DFT results

Compound, Symmetry, Case, Functional, Result, measured
cesium platinum fluoride Cs2PtF6, "Fm-3m, no. 225", -, HSEsol, theoretical smallest direct gap 5.003 eV, -
chalcopyrite CuAlS2, -, -1.5% equibiaxial strain in (110), HISS, "theoretical smallest direct gap 3.569 eV; energy relative to the unstrained cell 4.196 meV/atom; mean in-plane stress, positive in tension -2.440 GPa", unstrained CuAlS2 (I-42d): band gap = 3.5 eV (optical absorption and thermoreflectance)
BaSrMgMoO6, F-43m, at 20 GPa, DFT-HSE06, theoretical smallest direct gap 3.666 eV, -
lithium copper sulfide LiCuS, "P6_3/mmc, no. 194", -, DFT-HSE06, theoretical smallest direct gap 2.038 eV, -
Na3AuTe2, R-3c, -, DFT-HSE06, theoretical smallest direct gap 3.104 eV; hole mass (harmonic mean over directions) 0.787 m_e, -
ordered Sc0.5Al0.5N, "R3m, no. 160", +1% equibiaxial strain in (0001), DD-RSH-CAM, theoretical smallest direct gap 4.847 eV, -
MgScNO, Pmma, -, r2SCAN+D3(BJ)-ATM, theoretical smallest direct gap 2.659 eV, -
GaBrI2, "Cm, no. 8", -, rSCAN, theoretical smallest direct gap 2.095 eV, -